Simulation summary

At the r²SCAN level, RuCoNiAl₃ (space group P4mm) (biaxially strained by -1% in the (001) plane) shows a volume of 12 A^3/atom.

At the vdW-DF2 level, Mg₂ZnO₃ (space group P4/nmm) (-1.5% [100] uniaxial strain) shows a volume of 10 A^3/atom.

According to vdW-DF3-opt2, YNi₃Cu₂ (space group P6/mmm) (biaxially strained by +0.75% in the (0001) plane) has a volume of 14 A^3/atom.

According to r²SCAN0+SOC, Al3Ga2NPAs3 (space group Cm) has a volume of 19 A^3/atom.

At the r²SCAN level, In2SnPb (space group I-4m2) (-2% uniaxial strain along [010]) shows a volume of 28 A^3/atom.

At the MS1 level, Hg₃Te₂F₂ (space group I2₁3) shows a volume of 26 A^3/atom.

At the r²SCAN level, In₅PSb₄ (space group I-4) shows a volume of 33 A^3/atom.

According to WC, Sr₂CuO₂F₂ (space group I4/mmm) has a volume of 14 A^3/atom.

According to GGA-PBEsol, BaSrCdAs₂ (space group Cmc2₁) has a volume of 29 A^3/atom.

According to PET-MAD-S 1.6 (machine-learned potential), Ga₆N₂P₃As (space group P3m1) has a volume of 17 A^3/atom.

As measured, ScAlO3 (Pnma) has a volume of 9.30 Å³/atom (293 K, diffraction). According to LDA, ScAlO₃ (space group R-3) has a volume of 10 A^3/atom.

According to GAM, Cd₂HgZnS₄ (space group P-4m2) has a volume of 26 A^3/atom.

According to LDA, Ga4P3N (space group Cm) has a volume of 18 A^3/atom.

According to PET-OMAD-S (machine-learned potential), L11 PtCu (space group R-3m) (+4.5% biaxial strain in the (11-20) plane) has a volume of 14 A^3/atom.

In experiments on NbPt3 (P21/m), the volume is 15.35 Å³/atom (diffraction). At the AM05 level, NbPt₃ (space group Pm-3m) shows a volume of 15 A^3/atom.

According to LDA, FeCoSn₄ (space group I422) has a volume of 18 A^3/atom.

According to LDA, InGa₃PSb₂As (space group Pmm2) (-2% [001] uniaxial strain) has a volume of 25 A^3/atom.

At the WC level, Zr₂Pd₂LiAg (space group Amm2) shows a volume of 17 A^3/atom.

According to r²SCAN, GaBP2 (space group P-4m2) (-0.5% uniaxial strain along [001]) has a volume of 16 A^3/atom.

At the PET-OMat-S+D3(BJ) (machine-learned potential) level, MgCd₂ZnTe₄ (space group R3m) shows a volume of 33 A^3/atom.

At the GGA-PBEsol level, NaCd₂GaSe₃S (space group Cm) shows a volume of 26 A^3/atom.

At the AM05 level, NaAgTe (space group F-43m) shows a volume of 27 A^3/atom.

According to LDA, Ga₂Al₃Sb₅ (space group Imm2) has a volume of 28 A^3/atom.

According to MACE-MPA-0 (machine-learned potential), ScTiP₂ (space group R-3m) (under 5 GPa pressure) has a volume of 16 A^3/atom.

At the HSE06 level, Ca3SbBrCl2 (space group P4/mmm) shows a volume of 31 A^3/atom.

At the vdW-DF3-opt2 level, PbCdSTe (space group P3m1) shows a volume of 34 A^3/atom.

As measured, unstrained ZrS (P4/nmm) has a volume of 19.88 Å³/atom (diffraction). At the PET-OMat-S (machine-learned potential) level, ZrS (space group P4/nmm) (biaxially strained by -0.8% in the (110) plane) shows a volume of 18 A^3/atom.

At the r²SCAN level, FePb2 (space group Fmmm) shows a volume of 23 A^3/atom.

At the GGA-PBEsol level, BaSrCu₃O₅ (space group Amm2) (biaxially strained by -2% in the (001) plane) shows a volume of 13 A^3/atom.

At the MACE-MPA-0 (machine-learned potential) level, Mn₃Rh (space group Pm-3m) (biaxially strained by +0.75% in the (001) plane) shows a volume of 13 A^3/atom.

According to MACE-MPA-0 (machine-learned potential), HfScTi2P2 (space group P4mm) has a volume of 16 A^3/atom.

According to SevenNet-l3i5 (machine-learned potential), Nb₂Au (space group P-1) (remark: doubtful: it relaxed to a cell whose proportions differ from the given one's by over 8%) has a volume of 18 A^3/atom.